Simulation summary

Compound	Symmetry	System	Theory	Volume [Å³/atom]	lab value
ordered Si0.5Ge0.5	P3m1, trigonal	+1% biaxial strain in the (10-10) plane	GGA-PBEsol	21.8	-
ScAlN2	Imma	-	MACE-MPA-0 (machine-learned potential)	10.1	-
PtNi7Ge7Si	Cm, monoclinic	+1.6% biaxial strain in the (001) plane	SevenNet-0 (machine-learned potential)	14.0	-
ordered W0.75Mo0.25Si2	P2/m, monoclinic	+0.8% uniaxial strain along [001]	GGA-PBEsol	13.4	-
LiCoPO4	Pnma	+3% uniaxial strain along [010]	GGA-PBE	10.3	unstrained LiCoPO4 (Pnma): volume = 10.15 Å³/atom (243 K, diffraction)
Pb4C3Ge	P-43m	-	SevenNet-0 (machine-learned potential)	22.5	-
ordered CdSe0.5Te0.5	P-4m2, tetragonal	-	GGA-PBEsol	31.1	-
Zr4TiN5	R-3m	-	PET-OMat-S (machine-learned potential)	11.6	-
CaAl2SnO6	R32, rhombohedral	-	GGA-PBEsol	10.1	-
WN (tungsten mononitride)	P63mc, hexagonal	-	GGA-PBE	11.9	WN (P-6m2): volume = 10.23 Å³/atom (diffraction)
CsAgF2	P4/mmm, tetragonal	-	GGA-PBEsol	20.7	-
SnSTe	P3m1, trigonal	+2% uniaxial strain along [0001]	r2SCAN+D3(BJ)	27.7	-
zinc-blende cadmium selenide	-	-	r²SCAN	28.7	CdSe (P63mc): volume = 28.05 Å³/atom (diffraction)
zinc-blende copper(I) chloride	F-43m, cubic	-	MACE-MPA-0 (machine-learned potential)	20.0	volume = 19.90 Å³/atom (diffraction)
ZrRuN2	R-3m, rhombohedral	at 10 GPa	GGA-PBE	10.3	-
dhcp palladium	P63/mmc, hexagonal	-	vdW-DF2	17.2	Pd (Fm-3m): volume = 14.71 Å³/atom (diffraction)
CsRbPbCl6	F-43m, cubic	-	SevenNet-0 (machine-learned potential)	34.1	-
Rb2TlSbCl6	Fm-3m, cubic	-	GGA-PBE	37.2	-
δ-titanium nitride	-	-	GGA-PBE	9.6	volume = 9.51 Å³/atom (diffraction)
CoPd	C2/m	-0.5% biaxial strain in the (100) plane	MEAM (force field)	12.9	-
MnO (manganese(II) oxide)	I-4m2, tetragonal	-	DFT-LDA	11.3	MnO (Fm-3m): volume = 10.98 Å³/atom (diffraction)
SrMgH4	P4/mmm, tetragonal	-	GGA-PBEsol	12.2	-
Li2LuInO4	I-4m2, tetragonal	-	SevenNet-l3i5 (machine-learned potential)	11.6	-
Na2FCl	P4/mmm, tetragonal	-	GGA-PBEsol	17.9	-